Calculations on CdI2-type MgI2 (ε_biax = +1.6% in the (0001) plane) with LDA yield a volume of 32.7 Å³/atom. Experiment gives unstrained MgI2 (P-3m1) a volume of 34.18 Å³/atom (150 K, diffraction). With PBE+D3(BJ), we obtain for BiNbP2I2 (No. 10) a volume of 27.4 Å³/atom. Calculations on α-Ga2O3 (R-3c) with PET-OMAD-S (machine-learned potential) yield a volume of 9.7 Å³/atom. In the lab, Ga2O3 (C2/m) shows a volume of 10.44 Å³/atom (273 K, diffraction). With PBE, we obtain for ZrMoN2 (No. 164) (ε_[1-100] = -2%, uniaxial) a volume of 11.1 Å³/atom. Calculations on CeB3C3 (R3m) with r2SCAN (remark: doubtful) yield a volume of 9.8 Å³/atom. Calculations on CuZnCr4O8 (No. 119) with PBEsol yield a volume of 10.0 Å³/atom. With PET-OMat-S (machine-learned potential), we obtain for GaB2Sb3 (P3m1) a volume of 21.8 Å³/atom. With PBE, we obtain for In2NAs (No. 31) (ε_biax = +3.6% in the (001) plane) a volume of 22.7 Å³/atom. Calculations on L11 NiCu (R-3m) with EAM (force field) yield a volume of 11.3 Å³/atom. With PBE+D3(BJ), we obtain for InSbNP (No. 156) (ε_biax = +1% in the (0001) plane) a volume of 22.9 Å³/atom. With WC, we obtain for MgBe2N2 (No. 164) a volume of 7.6 Å³/atom. Experimentally, MgBe2N2 (P-3m1) has a volume of 7.70 Å³/atom (diffraction). With PET-OMat-S (machine-learned potential), we obtain for Mg4HfSnSi2N8 (No. 1) a volume of 12.5 Å³/atom. With r2SCAN, we obtain for α-quartz SiO2 (P3121) a volume of 12.6 Å³/atom. Experiment gives SiO2 (P3121) a volume of 13.03 Å³/atom (diffraction). With PBE, we obtain for TiCrN2 (P3m1) (-1.5% uniaxial strain along [0001]) a volume of 11.4 Å³/atom. With PBEsol, we obtain for MgCdSnGeO6 (No. 146) (ε_biax = +1.5% in the (0001) plane) a volume of 11.2 Å³/atom. Calculations on FeAl2O4 (No. 141) with PBE+U yield a volume of 10.0 Å³/atom. Measurements on FeAl2O4 (Fd-3m) find a volume of 9.69 Å³/atom (diffraction). With PBEsol, we obtain for LaCu3Pt2 (No. 191) (ε_[1-100] = -0.8%, uniaxial) a volume of 16.4 Å³/atom. Calculations on In2PSb (No. 156) (at p = 3 GPa) with PBEsol yield a volume of 28.1 Å³/atom. With EAM (force field), we obtain for L12 MgAg3 (No. 221) a volume of 18.2 Å³/atom. When MgAg3 (Pm-3m) is measured, the volume is 17.34 Å³/atom (diffraction). With r2SCAN+D3(BJ), we obtain for Hf2ZrTiO8 (No. 21) a volume of 13.4 Å³/atom. With Stillinger-Weber (force field), we obtain for Hg2Zn3S4Se (No. 44) a volume of 22.4 Å³/atom. Calculations on Ge2SeTe (No. 123) (at p = 2 GPa) with PBEsol yield a volume of 22.9 Å³/atom. Calculations on ReMoO6 (No. 123) (at p = 7.5 GPa) with PET-MAD-S 1.6 (machine-learned potential) yield a volume of 13.0 Å³/atom. Calculations on TaMo7 (C2/m) (at 16 GPa) with r2SCAN yield a volume of 15.1 Å³/atom.